First-principles data

[PET-OMat-S (machine-learned potential)] wurtzite AlSb: atomic volume = 30.2 A^3/atom [experiment: AlSb (F-43m): volume 28.86 Å³/atom (diffraction)]
[PBEsol] NaNCSe in R3m: atomic volume = 21.6 A^3/atom
[PBE] zincblende GaAs in F-43m, (111) in-plane biaxial strain of -4.5%: atomic volume = 22.4 A^3/atom [experiment: unstrained GaAs (F-43m): volume 22.59 Å³/atom (diffraction)]
[PBE] HfZrCSi in P4/mmm: atomic volume = 16.2 A^3/atom
[PBEsol] InAlP2 in P-4m2: atomic volume = 22.7 A^3/atom
[PET-OMAD-S (machine-learned potential)] Cd2HgS3 in Imm2: atomic volume = 24.9 A^3/atom
[PET-OMAD-S (machine-learned potential)] chalcopyrite ZnGeAs2 in I-42d: atomic volume = 22.4 A^3/atom [experiment: volume 22.40 Å³/atom (diffraction)]
[r2SCAN] InAlSb2 in P3m1: atomic volume = 32.2 A^3/atom
[GFN1-xTB (tight binding)] SiGe in P-6m2, (10-10) in-plane biaxial strain of -3.6%: atomic volume = 22.2 A^3/atom
[PBE] fcc Ca in Fm-3m, (111) in-plane biaxial strain of +1%: atomic volume = 40.7 A^3/atom [experiment: unstrained Ca (Fm-3m): volume 43.34 Å³/atom (diffraction)]
[PBEsol] MoSiC2 in P-4m2: atomic volume = 11.5 A^3/atom
[EAM (force field)] Al in Fm-3m, at 5 GPa: atomic volume = 15.7 A^3/atom [experiment: Al (Fm-3m) at ambient pressure: volume 16.41 Å³/atom (diffraction)]
[PBEsol] Hf3TaC4 in Pm-3m: atomic volume = 11.8 A^3/atom
[PBEsol] LaIrSi3 in I4mm, (001) in-plane biaxial strain of +2%: atomic volume = 18.2 A^3/atom [experiment: unstrained LaIrSi3 (I4mm): volume 18.04 Å³/atom (diffraction)]
[PET-OMat-S (machine-learned potential)] rocksalt LiF: atomic volume = 8.4 A^3/atom [experiment: volume 8.17 Å³/atom (diffraction)]
[PBE] Y2C in R-3m, pressurized to 6 GPa: atomic volume = 21.2 A^3/atom [experiment: Y2C (R-3m) at ambient pressure: volume 22.71 Å³/atom (diffraction)]